Calculations on Ba₂Ag₄O₃ (space group Immm, No. 71) with DFT (r2SCAN) yield a volume of 18.4 Å³ per atom.

Calculations on CoHf₂O₅ (space group Cmc2₁, No. 36) with r²SCAN+U yield a volume of 13.4 Å³ per atom.

With DFT (r2SCAN), we obtain for Tl₅Si₂ (space group P-3m1, No. 164) a volume of 27.9 Å³ per atom.

With r²SCAN+rVV10, we obtain for Nb3SbS6 (space group P-62m) a volume of 20.3 Å³ per atom.

With DFT (r2SCAN), we obtain for Hf6CrMn3Ga2N2 (space group Imma) a volume of 15.3 Å³ per atom.

With DFT (r2SCAN), we obtain for ordered Sc₀.₆In₀.₄N (space group P-3m1, No. 164) a volume of 11.9 Å³ per atom.

With r²SCAN+rVV10, we obtain for Hf₂PNS (space group R-3m, No. 166) a volume of 17.5 Å³ per atom.

Calculations on InSnSiSb (space group P3, No. 143) with r²SCAN+rVV10 yield a volume of 30.7 Å³ per atom.

With DFT (r2SCAN), we obtain for AlB (space group R-3m, No. 166) a volume of 12.9 Å³ per atom.

Calculations on TiRu₂ (space group P6₃/mmc, No. 194) with DFT (r2SCAN) yield a volume of 15.1 Å³ per atom.

With DFT (r2SCAN), we obtain for TiMo3C4 (space group R-3m) a volume of 10.2 Å³ per atom.

With r²SCAN+rVV10, we obtain for AgZnBSe₃ (space group I2₁2₁2₁, No. 24) a volume of 20.1 Å³ per atom.

Calculations on BiNbO3 (space group P21/c) with r²SCAN+rVV10 yield a volume of 15.1 Å³ per atom.

Calculations on LiMgCdInTe₄ (space group I-4, No. 82) with hybrid DFT (HSE06) yield a volume of 34.1 Å³ per atom.

Calculations on La₂MoO₆ (space group P2₁, No. 4) (spin polarisation off) with DFT (r2SCAN) yield a volume of 12.4 Å³ per atom. In experiments on La2MoO6 (I-42m), the volume is 14.85 Å³/atom (diffraction).

Calculations on AgF2 (space group Cmce) with DFT (r2SCAN) yield a volume of 13.9 Å³ per atom. When AgF2 (Pbca) is measured, the volume is 13.59 Å³/atom (diffraction).

With r²SCAN+rVV10, we obtain for In₂GeS₅ (space group Fddd, No. 70) a volume of 22.7 Å³ per atom.

Calculations on vanadium dioxide (space group Pbca, No. 61) with r²SCAN+U yield a volume of 10.3 Å³ per atom. Measurements on VO2 (P21/c) find a volume of 9.84 Å³/atom (diffraction).

Calculations on Rh₅BeAl₄ (space group P4/mmm, No. 123) with DFT (r2SCAN) yield a volume of 12.7 Å³ per atom.

With r²SCAN+U, we obtain for NaCo₂O₄ (space group I4₁/amd, No. 141) a volume of 10.1 Å³ per atom.

With r²SCAN+rVV10, we obtain for Ti₄CO₂ (space group Pnma, No. 62) a volume of 10.8 Å³ per atom.

Calculations on BaGe₂NbN₅ (space group R3m, No. 160) with DFT (r2SCAN) yield a volume of 13.4 Å³ per atom.

With DFT (r2SCAN), we obtain for Ag₃V₄O₁₂ (space group C2, No. 5) a volume of 14.5 Å³ per atom.

Calculations on ZnTaN₂ (space group R-3m, No. 166) with DFT (r2SCAN) yield a volume of 12.6 Å³ per atom.

Calculations on Cr3MnAl2 (space group P4mm) with DFT (PBEsol) yield a volume of 11.9 Å³ per atom.

With r²SCAN+U, we obtain for BiFeO₄ (space group I4₁md, No. 109) a volume of 12.1 Å³ per atom.

Calculations on CsFeI₃ (space group C2/c, No. 15) with r²SCAN+U+rVV10 yield a volume of 38.6 Å³ per atom.

Calculations on Rb₇TlGe₇SiTe₁₂ (space group P1, No. 1) with r²SCAN+rVV10 yield a volume of 36.1 Å³ per atom.

Calculations on Au₂ZrOSe₄ (space group P1, No. 1) with r²SCAN+rVV10 yield a volume of 23.9 Å³ per atom.

With r²SCAN+rVV10, we obtain for Ir2Sb3O8 (space group Cc) (no spin) a volume of 12.0 Å³ per atom.

Calculations on Cr₂RuSb₆ (space group I4/mmm, No. 139) with r²SCAN+rVV10 yield a volume of 23.1 Å³ per atom.

Calculations on SnMoN₂ (space group P6₃/mmc, No. 194) with r²SCAN+rVV10 yield a volume of 12.7 Å³ per atom.